PBEsol run on rock salt scandium monocarbide (space group Fm-3m), (001) facet, 4.6 Å film finished: theoretical bandgap energy = 0.00 eV [measured: bulk ScC (Fm-3m): band gap 0 eV (a metal, no gap)]
r2SCAN+rVV10 run on potassium bismuth sulfide (space group R-3m), (11-20) facet, 8.2 Å film finished: VBM depth below vacuum = 4.60 eV
LAK run on C11b Cr2Al (space group I4/mmm) finished: density of electronic states g(E) within roughly 0.4 eV on either side of the Fermi level = 0.666 states/eV per atom
HSE06@PBE run on alpha-SnS (space group Pnma), sheet, 3 layers (remark: doubtful) finished: theoretical min. direct gap = 1.666 eV [measured: bulk SnS (orthorhombic, Pnma): smallest direct gap 1.3 eV (approximate)]
PBEsol run on TaTiSi4 (space group F222), (110) facet, 8.3 Å film finished: mean nearest-neighbor separation = 2.512 Å, z_max − z_min of the slab's atomic positions = 7.247 Å, min. internuclear distance = 2.476 Å
HSE06 run on MgZnO2 (space group P3m1), (11-20) facet, 8.2 Å film finished: theoretical min. direct gap = 3.699 eV [measured: MgZnO2 (alloy, P63mc): band gap 4.5 eV (film)]
PBE run on CoNi3Si8 (space group Cmmm), neutral Si vacancy (next to 2 Co, 2 Ni and 6 Si), 24-atom cell finished: density of electronic states g(E) within roughly 0.4 eV on either side of the Fermi level = 0.282 states/eV per atom
PET-OMAD-S (machine-learned potential) run on Pb3Sn2SeTe4 (space group I4mm) finished: enthalpy of formation = -0.36 eV per atom
PET-OMat-S (machine-learned potential) run on HfTiN (space group Cmmm) finished: compression modulus = 193 GPa
PBE+D3 run on barium hydride chloride, (100) surface slab, about 9 Å thick, with Pb for the outermost Ba finished: VBM depth below vacuum = 4.98 eV
PBE run on ZrMoN2 (space group P-6m2), neutral Mo on the Zr site (Mo_Zr), 36-atom cell, from the pure elements (remark: doubtful: it includes the strain energy of another functional's geometry) finished: defect formation energy = 1.68 eV
revPBE run on W (space group Im-3m), (110) surface, 6.8 Å film finished: density of electronic states g(E) within roughly 0.2 eV on either side of the Fermi level = 0.884 states/eV per atom